[SevenNet-l3i5 (machine-learned potential)] AlBN2 (space group R3m), under biaxial strain of +2% in the (0001) plane (remark: without LO-TO splitting): top optical phonon = 982 cm-1
[MEAM (force field)] MnFe2Co4Ni5 (space group Pmm2) (remark: without LO-TO splitting): top optical phonon = 296 cm-1
[PBEsol] B1 HfC, uniaxial strain ∥ [001]: +0.5% (remark: without LO-TO splitting): top optical phonon = 459 cm-1
[PET-OMat-S (machine-learned potential)] Ti2Fe4PbC (space group R-3m) (remark: without LO-TO splitting): top optical phonon = 717 cm-1
[PET-OMAD-S (machine-learned potential)] B2 PdAl (remark: without LO-TO splitting): top optical phonon = 236 cm-1
[SevenNet-l3i5 (machine-learned potential)] La2MnFeO6 (space group P4/mmm) (remark: without LO-TO splitting): top optical phonon = 627 cm-1
[PBEsol] MgZnTe2 (space group P3m1) (remark: without LO-TO splitting): top optical phonon = 290 cm-1
[PBEsol] BaAlGeH (space group P3m1) (remark: without LO-TO splitting): top optical phonon = 1244 cm-1; vs expt.: highest zone-centre phonon = 1250 cm⁻¹ (powder, infrared and inelastic neutron scattering)